Simulation summary

Formula & Space group & Case & Theory & V/N [Å³/atom] & lab value \\
\hline
BaNiSe$_3$ & P6$_3$/mmc, No. 194 & - & PET-OMAD-S (machine-learned potential) & 22.8 & - \\
Ir3Ga2Al & P4/mmm & - & SCAN & 13.3 & - \\
CrW$_3$Cu$_4$Al$_4$ & I4mm, No. 107 & - & BEEF-vdW & 14.2 & - \\
V$_6$RhPd & Pm-3, No. 200 & - & SevenNet-0 (machine-learned potential) & 13.8 & - \\
Ba2MnZn2P2O2 & I4/mmm & - & PET-OMat-S (machine-learned potential) & 19.3 & - \\
Mn$_2$CoAl & F-43m, No. 216 & ε_[001] = +0.5%, uniaxial & MACE-MPA-0 (machine-learned potential) & 11.7 & - \\
Hf$_3$Ti$_2$In & Cmmm, No. 65 & at 6 GPa & MS-PBEl & 19.2 & - \\
4H-stannic sulfide & P6$_3$mc, No. 186 & - & DFT (LDA) & 21.7 & - \\
PbClI & P3m1, No. 156 & - & rVV10 & 36.4 & - \\
BaMgPt$_2$Zn & I-4m2, No. 119 & - & TM & 21.2 & - \\
rhombohedral dibismuth triselenide & - & - & optB88-vdW & 29.5 & volume = 28.38 Å³/atom (diffraction) \\
ScCo$_2$Zr & Fm-3m, No. 225 & - & DFT (r2SCAN) & 16.0 & - \\
YSc$_2$GaN$_4$ & Pm, No. 6 & - & DFT (PBEsol) & 13.7 & - \\
BaGa$_2$PbO$_6$ & R-3, No. 148 & - & DFT (r2SCAN) & 15.6 & - \\
In$_2$C & P6$_3$/mmc, No. 194 & - & HISS & 18.3 & - \\
Y$_2$In$_2$GaN$_5$ & R-3m, No. 166 & - & MS-PBEl & 12.9 & - \\
ordered In$_{0.5}$Ga$_{0.25}$Al$_{0.25}$Sb & Amm2, No. 38 & - & r2SCAN+D3(BJ)-ATM & 31.6 & - \\
ordered Ta$_{0.5}$Nb$_{1.5}$CP & P3m1, No. 156 & - & HSE12+SOC & 13.3 & - \\
HfRuCoAl & F-43m & - & DFT (r2SCAN) & 14.3 & - \\
AgCuAl$_2$Te$_4$ & I-42m, No. 121 & - & r2SCAN+rVV10 & 28.5 & - \\
Mg$_5$ZnTe$_6$ & P-31m, No. 162 & ε_[0001] = -2%, uniaxial & hybrid DFT (HSE06) & 25.5 & - \\
ordered In$_{0.25}$Ga$_{0.75}$Sb & Pmm2, No. 25 & - & DFT (r2SCAN) & 30.3 & - \\
ordered Ge$_{0.25}$Si$_{0.75}$ & Cc, No. 9 & ε_[100] = +3%, uniaxial & DFT (PBEsol) & 18.9 & - \\
ZnSiN$_2$ (zinc silicon nitride) & R3m, No. 160 & - & optB88-vdW & 10.8 & - \\